Simulation summary

crystal, symmetry, system, method, remark, result, lab value
Ti2Ni2InP, "R3m, no. 160", -, revPBE+U, -, V/N 15.5 Å^3/atom, -
ordered W0.75Mo0.25O3, "I4mm, no. 107", -1.5% biaxial strain parallel to (100), DFT (PBEsol), -, V/N 13.6 Å^3/atom, -
wurtzite indium(III) phosphide, -, external pressure of 0.5 GPa, GW (G0W0 from PBE), -, computed E_g (direct) 1.119 eV, "InP (P63mc): band gap = 1.42 eV (nanostructure, 300 K, photoluminescence)"
Zn2SSe, P3m1, "+1% biaxial strain in the (0001) plane, other dimensions held", PBE+D3(BJ), -, CBM effective mass 0.14 m_e, -
AlGa3B4N4P4, "P-6m2, no. 187", +2% biaxial strain parallel to (0001), PBE+D3(BJ), -, energy difference ΔE with respect to the unstrained lattice 19.84 meV/atom; mean in-plane normal stress in the tension-positive convention 10.43 GPa, -
Fe4CoPd, "Pm, no. 6", at the lattice parameters of Fe4CoNi, DFT (PBEsol), -, net spin moment 1.95 Bohr magnetons per atom, -
MgCdZnO3, "P3m1, no. 156", -, SevenNet-0 (machine-learned potential), without LO-TO splitting, ω_max(Γ) 507 cm⁻¹, -
Pb3S2Se, P-3m1, -, DFT (PBE), -, ΔE_f -0.55 eV per atom, -
Sr2ZrTiO6, "Fm-3m, no. 225", -, MACE-MPA-0 (machine-learned potential), -, V/N 13.5 Å^3/atom, -
LiSi2, P-3m1, -, WC, -, ΔE_f 0.04 eV per atom, -
YInSi2O7, C2, -, WC, -, CBM effective mass 0.47 m_e, -
PbSnF2Cl2, P4mm, -, PET-MAD-S 1.6 (machine-learned potential), -, ΔE_f -1.91 eV per atom, -